Crystal; Symmetry; Case; measured; Theory; Remark; Result
PbTa5; #65; -; -; HSE06; -; K_0 192 GPa
ordered GeS0.5Se1.5; #164; -; -; HSE06; doubtful: it includes the strain energy of another functional's geometry; formation energy per atom -0.10 eV atom⁻¹
Ti2TaSiC4; #156; [0001] axis strained uniaxially by -0.8%; -; MACE-MPA-0 (machine-learned potential); -; "E_strain 0.490 meV atom⁻¹; uniaxial stress (tension positive) -1.511 GPa"
Zn4Cd2S3Te3; #156; -; -; PET-OMAD-S (machine-learned potential); -; formation energy per atom -0.50 eV atom⁻¹
ordered GaP0.125As0.625Sb0.25; #160; -; -; r2SCAN; -; mean atomic volume 23.9 A^3/atom
scandium orthoniobate; #12; +0.8% (001) biaxial strain; -; PBEsol; -; "E_strain 1.882 meV atom⁻¹; direction-averaged in-plane stress σ_ip (positive for tension) 2.739 GPa"
In2SrBa2AsP3; #8; -; -; r2SCAN50+SOC; -; theoretical energy gap 2.99 eV
MgAl2Se2S2; P2; -; -; LDA; -; formation energy per atom -1.11 eV atom⁻¹
YZnSn2; P4/nmm; -; -; optB88-vdW+U; -; density of states N(E) averaged over approximately E_F ± 0.2 eV 0.410 states/eV per atom
Ba8Sb3P; Amm2; -; -; HSE06; -; theoretical energy gap 0.00 eV
AuBa4; #221; -; -; PBEsol; -; mean atomic volume 52.6 A^3/atom
ordered Zn0.4Mg0.6Te; #119; -; -; r2SCAN; -; formation energy per atom -0.84 eV atom⁻¹
KGeO6I; #149; -; -; optB86b-vdW; -; mean atomic volume 14.9 A^3/atom
Li6PO5Br; #216; -; -; PBEsol; -; mean atomic volume 10.9 A^3/atom
SnSc2O; #166; -; -; MS-PBEl; -; "density of states N(E) averaged over approximately E_F ± 0.2 eV 0.475 states/eV per atom; average v_F 4.909 10⁵ m/s"
ordered Sr2Mg0.5Cd0.5PAs; #6; -; -; r2SCAN; -; mean atomic volume 28.2 A^3/atom
MoNa2O2S2; #15; -; -; HSE06; without LO-TO splitting; highest optical phonon frequency at Γ 930 cm^-1
L12-ordered PtFe3; -; +3% (111) biaxial strain, out-of-plane dimension fixed; -; MACE-MPA-0 (machine-learned potential); -; "E_strain 27.38 meV atom⁻¹; direction-averaged in-plane stress σ_ip (positive for tension) 10.61 GPa"
MgZn2S3; P3m1; -; -; r2SCAN; -; "density 3.388 g/cm3; mean nearest-neighbour (NN) spacing 2.348 Å; cell parameter a 3.868 Å; unit cell dimension c 9.505 Å; mean bond length between the S site and its 4 nearest neighbours 2.371 Å"
ScPd2Ga2; P-3m1; -; -; r2SCAN; -; "density 7.520 g/cm3; mean nearest-neighbour (NN) spacing 2.515 Å; cell parameter a 4.473 Å; unit cell dimension c 5.063 Å; mean bond length between the Ga site and its 11 nearest neighbours 2.883 Å"
Ba3Sr5Si16; Pm; -; -; r2SCAN; -; "directional harmonic mean hole mass ⟨1/m_h*⟩⁻¹ 0.484 m0; highest zone-center phonon frequency of the computed cell 508.0 cm^-1; formation energy referenced to the Pnma phases of BaSi2 and SrSi2 28.20 meV atom⁻¹"
InAlSe3; C2/m; -; -; SevenNet-l3i5+D3(BJ) (machine-learned potential); -; mean atomic volume 25.7 A^3/atom
ordered Ga0.25Al0.75N; #8; -0.5% (001) biaxial strain; Ga0.25Al0.75N (alloy, wurtzite, P63mc): band gap = 5.25 eV (film, 300 K, deep-UV photoluminescence); optB86b-vdW; -; theoretical minimum direct band gap 3.634 eV
InCu4Ca; #216; [001] axis strained uniaxially by +1.5%; -; r2SCAN; -; "density of states N(E) averaged over approximately E_F ± 0.2 eV 0.453 states/eV per atom; E_strain 1.088 meV atom⁻¹; uniaxial stress (tension positive) 1.448 GPa"
Y2SSe2; Immm; +3% biaxial strain in the (100) plane; -; r2SCAN; -; "E_strain 17.50 meV atom⁻¹; direction-averaged in-plane stress σ_ip (positive for tension) 3.181 GPa"
RhLa2; #166; -; -; PET-OMat-S (machine-learned potential); -; softest optical mode frequency at q = 0 (negative if unstable) 69.25 cm^-1
Mn4TiSc; #216; -; -; r2SCAN; doubtful; "density 5.208 g/cm3; mean nearest-neighbour (NN) spacing 2.745 Å; cell parameter a 7.360 Å; mean bond length between the Mn site and its 6 nearest neighbours 2.602 Å"
MgO; P42/mnm; -; MgO (Fm-3m): volume = 9.35 Å³/atom (300 K, diffraction); BLYP+D3; -; mean atomic volume 12.9 A^3/atom
IrPbRbH6; #156; -; -; LDA; without LO-TO splitting; highest optical phonon frequency at Γ 2043 cm^-1
Pt2BaAs; #122; [110] axis strained uniaxially by -2%; -; PBEsol; -; "E_strain 1.097 meV atom⁻¹; uniaxial stress (tension positive) -0.652 GPa"
Al2Co3W; #123; -; -; EAM (force field); doubtful: it relaxed to a cell whose proportions differ from the given one's by over 8%; "shear modulus (VRH average) 39.15 GPa; Hill-averaged Young's modulus 106.1 GPa; stiffness matrix element C11 199.7 GPa; stiffness matrix element C12 79.70 GPa; stiffness matrix element C13 116.5 GPa; stiffness matrix element C33 116.7 GPa"
ε-indium(II) selenide; #187; -; -; PET-OMAD-S+D3(BJ) (machine-learned potential); -; softest optical mode frequency at q = 0 (negative if unstable) 24.09 cm^-1